Al2Cu (P2/m), (001) surface, 6.6 Å film by GGA-PBEsol => WF 4.33 eV
monoclinic Cu2 Ni1 Sn1 (010) (P2₁/m), thickness t = 6.4 Å by AM05 => WF 4.53 eV
Fe1 V1, (110)-oriented slab, thickness ~10 Å, Al replacing the outermost V atoms by GGA-PBEsol => WF 4.79 eV
hexagonal Nb1 Se2 (P6₃/mmc), two-dimensional (2D) nanosheet, 1-layer slab by r2SCAN+rVV10 => WF 5.73 eV [measured: Nb1 Se2 (P63/mmc): work function = 5.9 eV]
NiAl (R-3m), (11-20) surface, 6.8 Å film by GGA-PBE => WF 4.33 eV [measured: NiAl (Pm-3m): work function = 4.8 eV (single crystal, (110) face)]
cubic Pd1 Pt1 Si1 (110) (F4̄3m), thickness t = 6.1 Å by GGA-PBEsol => WF 4.96 eV
orthorhombic Hf1 N3 Nb1 Ti1 (010) (Imm2), thickness t = 8.7 Å by vdW-DF => WF 2.57 eV
monoclinic Re1 S4 W1 (Pm), two-dimensional (2D) nanosheet, 2 monolayers by MS2 => WF 4.37 eV
NiSi, (001) film, about 11 Å thick, with Ge for the outermost Si by LDA => WF 4.37 eV
WSi2, (110) film, about 9 Å thick by LDA => WF 5.02 eV
InSbSe3 (C2/m), sheet, 1 layer by r2SCAN+D3(BJ) => WF 5.53 eV
orthorhombic B2 Fe1 Ni1 (010) (Amm2), thickness t = 8.6 Å by RPBE (remark: doubtful) => WF 4.26 eV